Simulation summary

Q: What does DFT (PBEsol) give for CdAs2 (No. 164)?
A: The cell volume per atom is 21.3 Å^3/atom.

Q: What does DFT (LDA) give for NaSe (No. 12)?
A: The cell volume per atom is 22.6 Å^3/atom.

Q: What does hybrid DFT (HSE06) give for BaSiSe3 (No. 12)?
A: The cell volume per atom is 29.4 Å^3/atom.

Task: estimate the DFT (r2SCAN) result for ThTlInF6 (P-6) (+1.5% biaxial strain in the (0001) plane).
Answer: cell volume per atom 17.8 Å^3/atom

Task: estimate the DFT (PBEsol) result for Y2BC3 (No. 44).
Answer: cell volume per atom 10.0 Å^3/atom

Task: estimate the PBEsol+D3 result for CdIn2GeO6 (R-3).
Answer: cell volume per atom 12.2 Å^3/atom

Q: What does r2SCAN+SOC give for Cd2PdPtH8 (No. 12)?
A: The cell volume per atom is 10.0 Å^3/atom.

Task: estimate the DFT (PBEsol) result for KCaClBr2 (No. 63).
Answer: cell volume per atom 29.7 Å^3/atom

In experiments on CsAs (P-62m), the volume is 37.44 Å³/atom (diffraction).
Task: estimate the DFT (PBEsol) result for CsAs (No. 63).
Answer: cell volume per atom 37.4 Å^3/atom

Task: estimate the HSEsol result for Al4AsS3 (No. 139) (under uniaxial strain of +3.6% in the [001] direction).
Answer: cell volume per atom 17.2 Å^3/atom

Task: estimate the r2SCAN+rVV10 result for Sc2S3 (No. 167) (+1.6% (11-20) biaxial strain).
Answer: cell volume per atom 21.3 Å^3/atom

Experimentally, unstrained InTe (Fm-3m) has a volume of 29.22 Å³/atom (diffraction).
Q: What does r2SCAN+D3(BJ) give for InTe (R3m) (-3% biaxial strain in the (0001) plane)?
A: The cell volume per atom is 34.6 Å^3/atom.

Q: What does DFT (r2SCAN) give for MgZn2HgTe4 (No. 6)?
A: The cell volume per atom is 31.5 Å^3/atom.

In the lab, unstrained AlSb (F-43m) shows a volume of 28.86 Å³/atom (diffraction).
Task: estimate the DFT (LDA) result for AlSb (No. 194) (+2% (0001) biaxial strain).
Answer: cell volume per atom 23.1 Å^3/atom

Task: estimate the DFT (PBEsol) result for CdHg3Te4 (No. 160) (P = 2 GPa).
Answer: cell volume per atom 33.0 Å^3/atom

Measurements on Ni (Fm-3m) find a volume of 10.94 Å³/atom (293 K, diffraction).
Task: estimate the DFT (r2SCAN) result for hcp Ni (P63/mmc).
Answer: cell volume per atom 10.5 Å^3/atom

Q: What does hybrid DFT (HSE06) give for NaIF (No. 139)?
A: The cell volume per atom is 24.5 Å^3/atom.

In the lab, unstrained Mg3Sb2 (P-3m1) shows a volume of 26.18 Å³/atom (diffraction).
Q: What does DFT (PBEsol) give for alpha-Mg3Sb2 (under uniaxial strain of +1% in the [0001] direction)?
A: The cell volume per atom is 26.0 Å^3/atom.

Task: estimate the PET-MAD-S 1.6 (machine-learned potential) result for Mg3Pd3Zn2 (No. 71).
Answer: cell volume per atom 15.4 Å^3/atom

Task: estimate the DFT (LDA) result for Ga3PAsSb (No. 8).
Answer: cell volume per atom 23.2 Å^3/atom

Task: estimate the optB88-vdW result for ZrVRu2 (No. 123).
Answer: cell volume per atom 15.5 Å^3/atom

Measurements on Lu2O3 (I213) find a volume of 13.94 Å³/atom (diffraction).
Q: What does AM05 give for monoclinic Lu2O3?
A: The cell volume per atom is 12.8 Å^3/atom.

Task: estimate the rev-vdW-DF2 result for Mg2ZrTi (No. 99).
Answer: cell volume per atom 21.0 Å^3/atom

Q: What does DFT (r2SCAN) give for ScHfTaO6 (P42nm) (+1.5% uniaxial strain along [100])?
A: The cell volume per atom is 12.1 Å^3/atom.